Computed values

1. Ge2NPO (space group Cc): DFT-PBEsol length of lattice vector a 9.493 Å, unit-cell parameter b 6.199 Å, lattice constant c 5.606 Å, density 4.182 g/cm^3, average nearest-neighbor distance 1.901 Å, conventional unit cell angle β 96.83 °
2. NaCuSe (space group P4/nmm), -1% uniaxial strain along [110]: DFT-PBEsol length of lattice vector a 4.017 Å, lattice constant c 6.830 Å, density 4.988 g/cm^3, average nearest-neighbor distance 2.651 Å, shortest Cu–neighbor distance in the first coordination shell 2.511 Å, maximum first-shell bond length around copper 2.511 Å [measured: unstrained NaCuSe (P4/nmm): a = 4.1, c = 6.82 Å (diffraction)]
3. Ga4P3N (space group Cm), -1.2% equibiaxial strain in (010): DFT-PBE length of lattice vector a 13.66 Å, unit-cell parameter b 3.761 Å, lattice constant c 6.364 Å, density 4.426 g/cm^3, average nearest-neighbor distance 2.177 Å, shortest Ga–neighbor distance in the first coordination shell 2.024 Å
4. BiSc3SeTe5, isolated sheet: DFT-PBEsol length of lattice vector a 3.917 Å, unit-cell parameter b 14.73 Å, average nearest-neighbor distance 2.804 Å, out-of-plane distance between the outermost atoms 7.557 Å
5. ZnSiN2 (zinc silicon nitride) (space group P-6m2): PBE+D3(BJ) length of lattice vector a 3.140 Å, lattice constant c 5.411 Å, density 4.367 g/cm^3, average nearest-neighbor distance 1.813 Å
6. Sr2RhO4 (distrontium rhodate) (space group I4/mmm): DFT-PBEsol length of lattice vector a 3.871 Å, lattice constant c 12.56 Å, density 6.038 g/cm^3, average nearest-neighbor distance 2.101 Å, shortest Sr–neighbor distance in the first coordination shell 2.415 Å, maximum first-shell bond length around strontium 2.745 Å [measured: a = 3.85, c = 12.9 Å (K2MgF4 type)]
7. Y2Fe14Ga3C2 (space group C2/m): DFT-PBE length of lattice vector a 9.737 Å, unit-cell parameter b 8.544 Å, lattice constant c 6.514 Å, conventional unit cell angle β 98.70 °
8. IrCo2 (space group Immm), +3% equibiaxial strain in (010): DFT-PBE length of lattice vector a 2.705 Å, unit-cell parameter b 3.482 Å, lattice constant c 7.882 Å, density 13.87 g/cm^3, average nearest-neighbor distance 2.548 Å, shortest Co–neighbor distance in the first coordination shell 2.528 Å
9. HoNdMn7Co10 (space group R3m): DFT-PBE length of lattice vector a 8.406 Å, lattice constant c 12.08 Å
10. Ni6BSi2 (space group P-62m): DFT-PBEsol length of lattice vector a 6.079 Å, lattice constant c 2.813 Å, density 7.730 g/cm^3, average nearest-neighbor distance 2.214 Å, shortest Si–neighbor distance in the first coordination shell 2.340 Å, maximum first-shell bond length around silicon 2.349 Å [measured: a = 6.105, c = 2.875 Å (Fe2P type (C22))]
11. FeCo2NiB4 (space group Pm), at p = 8 GPa: DFT-PBE length of lattice vector a 3.904 Å, unit-cell parameter b 3.028 Å, lattice constant c 5.158 Å, density 7.506 g/cm^3, average nearest-neighbor distance 1.946 Å, shortest Fe–neighbor distance in the first coordination shell 2.071 Å
12. Ta2TiC3 (space group Immm), -1% equibiaxial strain in (010): DFT-PBE length of lattice vector a 3.104 Å, unit-cell parameter b 4.451 Å, lattice constant c 9.312 Å, density 11.51 g/cm^3, average nearest-neighbor distance 2.181 Å, shortest Ti–neighbor distance in the first coordination shell 2.176 Å
13. GeSb2Se2Te2 (space group R-3m), at p = 1 GPa: DFT-PBEsol length of lattice vector a 4.089 Å, lattice constant c 37.15 Å, density 6.755 g/cm^3, average nearest-neighbor distance 2.864 Å, shortest Te–neighbor distance in the first coordination shell 2.873 Å, maximum first-shell bond length around tellurium 3.079 Å
14. GaBO2Te (space group Cc): DFT-PBEsol length of lattice vector a 7.587 Å, unit-cell parameter b 9.304 Å, lattice constant c 5.183 Å, density 5.361 g/cm^3, average nearest-neighbor distance 1.769 Å, conventional unit cell angle β 125.6 °
15. C54-titanium disilicide, at p = 1.5 GPa: DFT-PBEsol length of lattice vector a 4.746 Å, unit-cell parameter b 8.151 Å, lattice constant c 8.476 Å, density 4.215 g/cm^3, average nearest-neighbor distance 2.516 Å, shortest Si–neighbor distance in the first coordination shell 2.510 Å [measured: TiSi2 (Fddd): a = 4.8, b = 8.268, c = 8.552 Å (diffraction, on the paper's own axes); TiSi2 (Fddd) at ambient pressure: density = 4.07 g/cm³]
16. SnPtS3Se (space group P3m1): PBE+D3(BJ) length of lattice vector a 3.648 Å, lattice constant c 11.04 Å, density 6.383 g/cm^3, average nearest-neighbor distance 2.512 Å, shortest S–neighbor distance in the first coordination shell 2.410 Å, maximum first-shell bond length around sulfur 2.583 Å